As measured, unstrained AlAs (F-43m) has a volume of 22.67 Å³/atom (diffraction). Calculations on AlAs (+1.2% uniaxial strain along [001]) with PBE yield an atomic volume of 23.6 Å^3/atom. With PBE+U, we obtain for Na3Fe2NiO6 [C2/m, #12] an atomic volume of 10.8 Å^3/atom. With PBEsol, we obtain for Ti3CrMo2N6 [P-6, #174] (-1.5% biaxial strain in the (0001) plane) a unit cell dimension a of 4.925 Å, a c lattice constant of 5.575 Å, a theoretical density of 6.687 g cm⁻³, a mean nearest-neighbour (NN) spacing of 1.970 Å, a shortest Cr nearest-neighbour distance of 2.020 Å and a maximum first-shell Cr–neighbour separation r_max of 2.020 Å. Calculations on W3Pd2Si4 [C2/m] with MACE-MPA-0 (machine-learned potential) yield a modulus of rigidity (Hill average) of 52.74 GPa, a Young's modulus E in the Hill approximation of 147.2 GPa, a ν (Hill average) of 0.396, a longitudinal sound velocity vl (polycrystalline) of 5.170 km/s, a vt (polycrystal) of 2.148 km/s and an elastic Debye temperature θD of 299.1 K. Calculations on MoAg [Cmmm, #65] (-2% uniaxial strain along [001]) with PBEsol yield a mean density of states in a window of roughly ±0.2 eV centred on EF of 0.725 states/eV per atom, an average band velocity magnitude at EF of 5.629 10⁵ m/s, an E(ε) − E(0) of 4.126 meV/atom and a uniaxial stress σ (positive in tension) of -3.968 GPa. Calculations on CoF2 [P42/mnm] (-1.2% biaxial strain in the (001) plane) with r2SCAN+rVV10 yield a total magnetic moment per atom of 0.00 μB/atom. With PBEsol, we obtain for WOS [Cmmm, #65] (+1% uniaxial strain along [100]) an atomic volume of 14.2 Å^3/atom. Calculations on Sr2LaNbO6 [Pmm2] (+1.5% biaxial strain in the (001) plane) with PBEsol (remark: doubtful) yield a direction-averaged hole mass mh (harmonic mean) of 3.579 m_e. With LDA, we obtain for SnSiS4 [P-4m2] a lowest zone-centre optic mode frequency (negative when imaginary) of 47.08 cm⁻¹. Calculations on Na2AgNiF6 [P21/c, #14] with r²SCAN yield a total magnetic moment per atom of 0.21 μB/atom. Measurements on InSe (hexagonal, P63/mmc) at ambient pressure find a density of 5.55 g/cm³. Measurements on InSe (β, P63/mmc) at ambient pressure find a = 4, c = 16.62 Å (exfoliated flakes, X-ray diffraction). With PBE+D3(BJ), we obtain for beta-InSe [P63/mmc, #194] (at 1 GPa) a unit cell dimension a of 3.986 Å, a c lattice constant of 16.45 Å, a theoretical density of 5.685 g cm⁻³, a mean nearest-neighbour (NN) spacing of 2.642 Å, a shortest Se nearest-neighbour distance of 2.642 Å and a maximum first-shell Se–neighbour separation r_max of 2.642 Å. Calculations on Ag2PbGeTe4 [Ama2, #40] (-1.6% biaxial strain in the (001) plane) with r²SCAN yield a maximum first-shell Pb–neighbour separation r_max of 3.954 Å and a strain along the (001) plane normal of 1.616 %. In the lab, RbC8 (Fddd) shows a formation enthalpy of -47.8 kJ/mol. With PBE+D3, we obtain for RbC8 [P6/mmm, #191] a formation energy of -0.11 eV atom⁻¹. With PET-OMat-S (machine-learned potential), we obtain for HfVAsP [Imm2, #44] a formation energy of -0.72 eV atom⁻¹. With PBEsol, we obtain for GaAl3O6 [R-3] an εs of 10.0. Calculations on Mn6FePd [Pm-3, #200] with PET-OMat-S (machine-learned potential) (remark: not the ground state) yield a formation energy of 0.12 eV atom⁻¹. With PET-OMat-S (machine-learned potential), we obtain for Al2AsSb [P3m1, #156] (-2% biaxial strain in the (0001) plane) an atomic volume of 26.0 Å^3/atom. Calculations on HgZnSSe [P3m1] with CHGNet 0.3.0+D3(BJ) (machine-learned potential) yield an atomic volume of 24.2 Å^3/atom. Experiment gives ZnSe (F-43m) a band gap of 2.7 eV (p-type). With PBEsol, we obtain for 4H-ZnSe [P63mc] a calculated smallest valence-to-conduction band gap at the same k-point of 1.247 eV. When BC2N (phase not stated) is measured, the band gap is 2.0 eV. Calculations on BC2N [Pmm2, #25] with PBE+D3 yield a calculated band gap of 1.71 eV. Experimentally, Mo5Si3 (I4/mcm) has a formation enthalpy of -285 kJ/mol (298 K). Calculations on tetragonal Mo5Si3 [I4/mcm] with PET-OMat-S (machine-learned potential) yield a formation energy of -0.40 eV atom⁻¹. Calculations on CoCuSn8 [C222] with PBE yield a lowest zone-centre optic mode frequency (negative when imaginary) of 39.79 cm⁻¹. Calculations on KCuH3 [I4/mcm, #140] with PBE+D3(BJ) (remark: doubtful: the cell's symmetry or starting geometry may have kept it from a lower structure) yield a lowest zone-centre optic mode frequency (negative when imaginary) of 99.31 cm⁻¹. With LAK, we obtain for Na2TiCl6 [Fm-3m] a calculated band gap of 2.49 eV. Calculations on LiCdBi [F-43m] with PET-OMat-S (machine-learned potential) yield a longitudinal sound velocity vl (polycrystalline) of 3.147 km/s, a vt (polycrystal) of 1.753 km/s and an elastic Debye temperature θD of 191.6 K. With rSCAN, we obtain for HgSiNP [P3m1, #156] (-0.75% uniaxial strain along [11-20]) an E(ε) − E(0) of 0.413 meV/atom and a uniaxial stress σ (positive in tension) of -0.989 GPa. Calculations on PbZnSSe [P-6m2, #187] with LDA (remark: doubtful) yield an electron band mass of 0.61 m_e. Calculations on WMoS3Se [P3m1, #156] (-1.6% biaxial strain in the (0001) plane) with PET-OMat-S+D3(BJ) (machine-learned potential) yield an E(ε) − E(0) of 7.617 meV/atom and an avg. in-plane stress (+ = tension) of -4.342 GPa. With r²SCAN, we obtain for Ag3In3SnSb [Pm, #6] (+2.4% biaxial strain in the (010) plane) a unit cell dimension a of 5.802 Å, a cell length b of 4.373 Å, a c lattice constant of 7.618 Å, a theoretical density of 7.806 g cm⁻³, a mean nearest-neighbour (NN) spacing of 2.848 Å and a shortest Sb nearest-neighbour distance of 2.871 Å. With SevenNet-0 (machine-learned potential), we obtain for Zr2NSe [R-3m] a formation energy of -1.46 eV atom⁻¹. With r2SCAN+rVV10, we obtain for Ni2GaBi [Pmc21, #26] (+2.4% uniaxial strain along [001]) a mean density of states in a window of roughly ±0.2 eV centred on EF of 0.330 states/eV per atom. When Nb (Im-3m) is measured, the volume is 18.07 Å³/atom (diffraction). Calculations on Nb with revPBE yield an atomic volume of 18.5 Å^3/atom.